Computed values

SrY2O4 (1 0 0) surface (space group Cmcm), outermost layer SrY2O4, subsurface SrY2O4, from the bulk band edges
functional: HSE
electron affinity: 1.48 eV

ScInO3 (10-14) surface (space group R-3), outermost layer O, subsurface 2 O
functional: r²SCAN
surface energy: 1.48 J/m2

ZnAu2F8 (0 0 1) surface (space group P2_1/c), outermost layer F, subsurface F and Au, from the bulk band edges
functional: r²SCAN
electron affinity: 6.95 eV

monoclinic ZrO2 (space group P21/c), Mg on Zr's site next to Ti on Zr's site
functional: PBE0
binding energy (positive if they attract) (Mg_Zr(0) + Ti_Zr(0) → Mg_Zr–Ti_Zr(0)): 0.22 eV
binding energy (positive if they attract) (Mg_Zr(-2) + Ti_Zr(0) → Mg_Zr–Ti_Zr(-2)): 0.23 eV
binding energy (positive if they attract) (Mg_Zr(-2) + Ti_Zr(-1) → Mg_Zr–Ti_Zr(-3)): -0.32 eV

TaNb (Nb fraction 0.5) (space group Im-3m), configurationally random alloy
functional: r²SCAN
formation energy: 0.00 eV/atom

Sr4PdO6 (space group R-3c), (10-11) surface, ending in O over 2 Sr, from the bulk band edges
functional: r²SCAN
ionization energy: 3.37 eV

wurtzite GaN, Li replacing Ga next to Ca replacing Ga
functional: HSE
remark: the host may rearrange around Ca_Ga–Li_Ga(0)
transition level above valence band (0/-2): 1.34 eV
transition level below conduction band (0/-2): 1.86 eV

monoclinic CaSi2O5 (1 0 -1) surface, outermost layer a half-occupied layer of SiO2, subsurface O
functional: r²SCAN
empty surface states below conduction bottom: 0.64 eV
tensile surface stress averaged over directions: 0.0 N/m

ferroelectric orthorhombic HfO2, Ta replacing Hf next to Al replacing Hf
functional: HSE
remark: some electrons of Al_Hf–Ta_Hf(-5) may be the host's own; Al_Hf–Ta_Hf(-5) may not be converged; some electrons of Ta_Hf(-4) may be the host's own
binding energy (positive if they attract) (Al_Hf(-1) + Ta_Hf(-4) → Al_Hf–Ta_Hf(-5)): -0.28 eV

AgNTe2 (space group Cmmm), (001) surface, ending in Te over Ag
functional: r²SCAN+rVV10
work function: 5.13 eV

BaCaCrF7 (1 1 1) surface (space group P2/c), outermost layer 4 F, subsurface 3 F, from the bulk band edges
functional: r²SCAN+U
electron affinity: 2.83 eV

BaSr2ZnO4 (1 3 0) surface (space group Cmcm), outermost layer a half-occupied layer of Zn, subsurface Ba
functional: r²SCAN
empty surface states below conduction bottom: 0.51 eV
tensile surface stress averaged over directions: 1.1 N/m

antiperovskite Fe3NiN (1 1 0) surface, outermost layer a half-occupied layer of Fe, subsurface FeNiN
functional: r²SCAN
work function: 3.72 eV

RhPS (0 1 0) surface (space group Pca2_1), outermost layer S, subsurface Rh
functional: r²SCAN
surface energy: 0.90 J/m2

Ag2OF2 (space group C2/m), neutral missing O atom, O-rich regime
functional: r²SCAN
formation energy: 0.78 eV

BaSi2O5 (space group C2/c)
functional: r²SCAN
volume: 15.3 Å³/atom
experiment: volume = 15.19 Å³/atom (diffraction)

kesterite Cu2ZnGeS4 (space group I-4), migration of the Cu vacancy, ion charge: 1, path: the easiest
functional: r²SCAN on a learned potential's paths
migration barrier: 1.01 eV

calcium ferrite-type MgAl2O4, Cl replacing O, 4c site (0.3, 0.25, 0.83), most favorable growth conditions for this defect
functional: r²SCAN with HSE06 band edges
remark: further charges may be stable
formation energy with Fermi level in mid gap: 2.50 eV

Cu3VTeS3 (10-11) surface (space group R3m), outermost layer a half-occupied layer of Cu, subsurface 2 S and, on the other side, outermost layer a half-occupied layer of Cu, subsurface Te
functional: r²SCAN
mean surface energy: 0.52 J/m²
empty surface states below conduction bottom: 0.32 eV
mean tensile surface stress averaged over directions: 0.1 N/m

MgNi3F8 (space group R-3m)
functional: HSE
theoretical layer band gap: 6.25 eV

SrCa2Bi2 (space group P-3m1), (10-11) surface, ending in Ca over Bi, from the bulk band edges
functional: r²SCAN+rVV10
ionization energy: 3.41 eV

GdAgSi (space group P-62m), Gd migration by the vacancy mechanism, path: the easiest
functional: r²SCAN on a learned potential's paths
migration barrier: 2.03 eV

PbZrO3 (0 1 0) surface (space group Cm), outermost layer Pb2O2, subsurface O, from the bulk band edges
functional: HSE
ionization energy: 5.76 eV

4H-SiC, Si-vacancy-assisted migration of Si-site As, -2 charge state, unpaired electrons: 1
functional: RPA+ on r²SCAN's orbitals
remark: The program warned of lost_moment; this method missed its lab check
migration barrier (within the (0 0 1) plane): 2.85 eV

Ba3Sc2O7 (space group I4/mmm), (101) surface, ending in half a plane of Ba over O, Ba and O
functional: r²SCAN
surface energy: 0.82 J/m2

Cu2HfSe3 (space group C2/m), Al replacing Hf, in the growth environment that most promotes this defect
functional: r²SCAN with HSE06 band edges
remark: further charges may be stable
formation energy with Fermi level at valence band top (charge -1): 1.40 eV

Mg5AgIn4 (1 0 5) surface (space group P4/mmm), outermost layer Mg5AgIn4, subsurface Mg5AgIn4
functional: r²SCAN
surface energy: 0.55 J/m2

NbRhGe (space group F-43m), missing Ge atom
functional: r²SCAN with HSE06 band edges
remark: further charges may be stable
unpaired electrons (charge +2): 0.00
unpaired electrons (charge +1): 1

corundum-type Mg4Ta2O9 (space group P-3c1), O vacancy, site 6f at 0.29 0 0.25
functional: r²SCAN with HSE06 band edges
remark: further charges may be stable
transition level above valence band (+2/+1): 3.31 eV
transition level below conduction band (+2/+1): 2.65 eV
transition level above valence band (+1/0): 3.91 eV
transition level below conduction band (+1/0): 2.04 eV

Tb2RuB6 (space group Pbam), (041) surface, ending in B over 2 B
functional: r²SCAN
outer atoms move out from slab middle (B): -0.24 Å

kotoite-type Mg3(BO3)2, Li replacing Mg, under growth conditions most conducive to the defect, on the 2a site at (0, 0, 0)
functional: r²SCAN with HSE06 band edges
remark: further charges may be stable
formation energy with Fermi level at valence band top (charge 0): 1.12 eV
formation energy with Fermi level at valence band top (charge -1): 3.12 eV

YCu4Au (space group F-43m), (100) surface, ending in half a plane of Au over 2 Cu
functional: r²SCAN
surface energy: 1.53 J/m2